Calculated properties

TlYO3 (space group #155)
functional: PBE
bulk modulus: 123 GPa

MoAg (space group Cmmm), +2.25% shear strain between [010] and [100]
functional: PET-MAD-S 1.6 (machine-learned potential)
lowest optical phonon at the zone centre (negative if imaginary): 57.79 cm⁻¹

RbScTiO4 (space group I4mm)
functional: PBEsol
hole mass (harmonic mean over directions): 3.697 m_e

ilmenite-type ZnGeO3, -1% uniaxial strain along [1-100]
functional: rigid-ion Morse (force field)
energy relative to the unstrained cell: 0.960 meV/atom
uniaxial stress, positive in tension: -3.169 GPa

Cu2NiCo (space group #25), -1% uniaxial strain along [100]
functional: PBE
calculated band gap: 0.00 eV

CoNiB2 (space group P4/mmm)
functional: LDA
density of states within about 0.2 eV of the Fermi level: 0.488 states/eV per atom
mean Fermi velocity: 3.407 10⁵ m/s

Cu2Sb (space group P4/nmm)
functional: rSCAN
density of states within about 0.4 eV of the Fermi level: 0.283 states/eV per atom

Cs2BaV4O12 (space group P4/mmm)
functional: TPSS
hole mass (harmonic mean over directions): 2.945 m_e

β-MnO2 (space group #136), -1.5% biaxial strain in the (001) plane, other dimensions held
functional: HSE06
largest spin moment on one atom: 2.485 μB
measured: unstrained MnO2 (rutile, P42/mnm): ordered moment = 2.34 μB (for Mn, neutron scattering)

Al2CuNi (space group #123)
functional: PBE
volume: 12.7 Å³/atom

1T-SnSe2 (space group #164), -0.75% uniaxial strain along [0001]
functional: PBE+D3(BJ)
lattice constant a: 3.846 Å
lattice constant c: 5.962 Å
density: 6.015 g/cm³
mean distance to the nearest neighbour: 2.732 Å
shortest distance from Se to its first shell of neighbours: 2.732 Å
longest distance from Se to its first shell of neighbours: 2.732 Å
measured: unstrained SnSe2 (CdI2 type (C6), P-3m1): a = 3.811 Å; unstrained SnSe2 (trigonal, P-3m1): density = 6.01 g/cm³

SnH (space group #131)
functional: LDA (VWN)
density of states within about 0.2 eV of the Fermi level: 0.294 states/eV per atom
mean Fermi velocity: 12.18 10⁵ m/s